Calculations on orthorhombic RuIr$_{3}$O$_{8}$ (space group Cmmm) with PBEsol yield a unit-cell parameter a of 6.333 Å, a b of 6.335 Å and a lattice constant c of 6.298 Å.

Calculations on monoclinic Al$_{4}$N$_{3}$F$_{3}$ (space group C2) with PBEsol yield a unit-cell parameter a of 9.390 Å, a b of 4.603 Å, a lattice constant c of 5.215 Å, a mass per unit volume of 3.528 g cm⁻³, a mean distance to the closest neighbouring atom of 1.875 Å and an angle β between the conventional lattice vectors a and c of 120.2 °.

Calculations on orthorhombic ordered Ge$_{0.1}$Si$_{0.9}$ (space group Imm2) with PBEsol yield a unit-cell parameter a of 3.868 Å, a b of 19.31 Å and a lattice constant c of 5.457 Å.

With LDA, we obtain for Cl substituting for Te (7-fold site) in La7RuPdTe2 (space group Cm) (25% Cl) a unit-cell parameter a of 18.72 Å, a b of 3.961 Å, a lattice constant c of 9.741 Å, an avg. dopant–NN distance (7 neighbors) of 3.156 Å and a volumetric strain based on volume per atom of -2.305 %.

Calculations on sodium incorporated on the strontium sublattice in trigonal SrGaGeH (space group P3m1) (on 1 of 9 sublattice sites) with PBEsol yield a unit-cell parameter a of 4.194 Å, a lattice constant c of 4.929 Å, an avg. dopant–NN distance (3 neighbors) of 2.423 Å and a volumetric strain based on volume per atom of 0.053 %.

Calculations on zinc incorporated on the gold sublattice in purple gold (Al$_{2}$Au) (on 1 of 8 sublattice sites) with PBEsol yield a unit-cell parameter a of 5.987 Å, an avg. dopant–NN distance (8 neighbors) of 2.586 Å and a volumetric strain based on volume per atom of -0.645 %.

With r²SCAN, we obtain for gamma-HMnO2 (space group P21/c) a unit-cell parameter a of 5.286 Å, a b of 5.271 Å and a lattice constant c of 5.327 Å. In the lab, HMnO2 (P21/c) shows a = 5.3, b = 5.278, c = 5.307 Å (on the paper's own axes).

Calculations on tetragonal KLaFeTaO$_{6}$ (space group P4mm) with PBEsol (remark: not the ground state) yield a unit-cell parameter a of 3.920 Å and a lattice constant c of 7.923 Å.

With PBEsol, we obtain for PbSi5 (space group C2/m) a unit-cell parameter a of 17.54 Å, a b of 3.991 Å, a lattice constant c of 8.003 Å, a mass per unit volume of 4.232 g cm⁻³, a mean distance to the closest neighbouring atom of 2.393 Å and an angle β between the conventional lattice vectors a and c of 103.2 °.

With PBE+D3(BJ), we obtain for tellurium incorporated on the selenium sublattice (next to 3 Mo) in trigonal ordered Mo$_{0.5}$W$_{0.5}$SSe (space group P3m1) (on 1 of 8 sublattice sites) a unit-cell parameter a of 3.226 Å, a lattice constant c of 12.56 Å, an avg. dopant–NN distance (3 neighbors) of 2.694 Å and a volumetric strain based on volume per atom of 1.603 %.

With PBEsol, we obtain for an atomically thin sheet of WSeS (tungsten sulfide selenide) a unit-cell parameter a of 3.207 Å and a thickness t measured between outermost atomic centres of 3.243 Å.

Calculations on oxygen incorporated on the nitrogen sublattice (site 1 of 3) in monoclinic In$_{2}$Al$_{2}$N$_{3}$As (space group Pm) (with 16.7% oxygen) with r²SCAN yield a unit-cell parameter a of 5.518 Å, a b of 3.527 Å, a lattice constant c of 6.420 Å, an avg. dopant–NN distance (2 neighbors) of 1.803 Å and a volumetric strain based on volume per atom of 1.435 %.

With r²SCAN, we obtain for arsenic incorporated on the selenium sublattice in sulvanite-type copper vanadium selenide (with 6.25% arsenic) a unit-cell parameter a of 5.586 Å, an avg. dopant–NN distance (4 neighbors) of 2.365 Å and a volumetric strain based on volume per atom of 0.025 %.

With PBEsol, we obtain for arsenic incorporated on the tellurium sublattice (site 1 of 2) in monoclinic ordered PbS$_{0.2}$Se$_{0.4}$Te$_{0.4}$ (space group Cm) (on 1 of 6 sublattice sites) a unit-cell parameter a of 7.587 Å, a b of 4.347 Å, a lattice constant c of 17.86 Å, an avg. dopant–NN distance (6 neighbors) of 2.974 Å and a volumetric strain based on volume per atom of -1.847 %.

With PBEsol, we obtain for a thin film exposing the (001) face of PdAu (film thickness ~12 Å, {111}-oriented with respect to the parent cubic axes) a unit-cell parameter a of 2.817 Å, a b of 4.860 Å, a mean distance to the closest neighbouring atom of 2.788 Å and a thickness t measured between outermost atomic centres of 9.235 Å.

Calculations on vanadium incorporated on the molybdenum sublattice in orthorhombic W$_{2}$MoSi$_{6}$ (space group C222) (on 1 of 4 sublattice sites) with r²SCAN yield a unit-cell parameter a of 4.581 Å, a b of 7.947 Å, a lattice constant c of 6.555 Å, an avg. dopant–NN distance (10 neighbors) of 2.575 Å and a volumetric strain based on volume per atom of -0.503 %.